Simulation summary

We ran r2SCAN+rVV10 on BaHfSSe2 (space group P4/mmm, #123) and found that its volume is 27 Å³ per atom.
We ran r2SCAN+rVV10 on Ag2Br8PbPd (space group P2/m, #10) and found that its volume is 28 Å³ per atom.
When C13H12N4O7 (space group P-1, #2) is calculated with r2SCAN+rVV10, the volume is 9 Å³ per atom.
When LaSc8 (space group I4/mmm, #139) is calculated with r²SCAN, the volume is 26 Å³ per atom.
When CsLaSe4 (space group P4/nbm, #125) is calculated with r2SCAN+rVV10, the volume is 31 Å³ per atom.
We ran r²SCAN on IrMg2Si (space group P63/mmc, #194) and found that its volume is 17 Å³ per atom.
When ClCuH2KO6Se2 (space group P2/c, #13) is calculated with r2SCAN+U, the volume is 15 Å³ per atom.
When MgTa2Co3Sb3 (space group Cc) is calculated with r²SCAN, the volume is 17 Å³ per atom.
When CMo3Zn3 (space group Fd-3m, #227) is calculated with r²SCAN, the volume is 13 Å³ per atom.
We ran r²SCAN on MgNa2PuS4 (space group P2/m, #10) and found that its volume is 22 Å³ per atom.
When Ag2F8PbTl (space group P2/m, #10) is calculated with r²SCAN, the volume is 15 Å³ per atom.
We ran r2SCAN+U+rVV10 on Cl7Cr2Cs2Rb (space group I4/mmm, #139) and found that its volume is 28 Å³ per atom.
When sodium hexachlorostannate(IV) (Na2SnCl6) (space group P21/c, #14) is calculated with r2SCAN+rVV10, the volume is 24 Å³ per atom.
We ran r²SCAN on CoGeY2 (space group Amm2, #38) and found that its volume is 22 Å³ per atom.
When barium hydride (BaH2) (space group P63/mmc, #194) is calculated with r²SCAN, the volume is 17 Å³ per atom. Experimentally, BaH2 (Pnma) has a volume of 18.54 Å³/atom (diffraction).
We ran r²SCAN on Ca2YPaO6 (space group R3) and found that its volume is 15 Å³ per atom.
When Ba6Li2O40P12Pb3 (space group P-1, #2) is calculated with r²SCAN, the volume is 14 Å³ per atom. When it is measured, the volume is 14.18 Å³/atom (293 K, diffraction).
When ordered W0.25Mo0.75B (space group Imm2, #44) is calculated with r²SCAN, the volume is 10 Å³ per atom.
We ran r2SCAN+rVV10 on I5InK4 (space group I4/mmm, #139) and found that its volume is 43 Å³ per atom.
We ran r²SCAN on Ag5Ga2Al4 (space group C2/m) and found that its volume is 18 Å³ per atom.
We ran r²SCAN on Ag2GeS2Se2Sr (space group C2, #5) and found that its volume is 24 Å³ per atom.
We ran r²SCAN on Ag3Bi2Se6Sn (space group C2/m, #12) and found that its volume is 24 Å³ per atom.
We ran r²SCAN on AuMg6Pt5 (space group Cmmm, #65) and found that its volume is 16 Å³ per atom.
When Gd5Lu3O12 (space group I212121, #24) is calculated with r²SCAN, the volume is 15 Å³ per atom.
We ran r2SCAN+rVV10 on C12H14ClNO2S (space group P-1, #2) and found that its volume is 10 Å³ per atom.
We ran r2SCAN+rVV10 on Fr2H2Se (space group C2/c, #15) and found that its volume is 31 Å³ per atom.
We ran r²SCAN on In5SnSr6 (space group Cmmm, #65) and found that its volume is 33 Å³ per atom.
We ran r²SCAN on B2Fr3Li2NaO6 (space group P-1, #2) and found that its volume is 18 Å³ per atom.
We ran r²SCAN on CuRh4Sb3Sr2 (space group P-4m2, #115) and found that its volume is 21 Å³ per atom.
When ZrNiGe (space group Pnma) is calculated with r²SCAN, the volume is 16 Å³ per atom.
When VRu2Ir (space group Imm2) is calculated with r²SCAN, the volume is 14 Å³ per atom.
We ran r2SCAN+rVV10 on Ac2Br2CdN2 (space group C2/m, #12) and found that its volume is 25 Å³ per atom.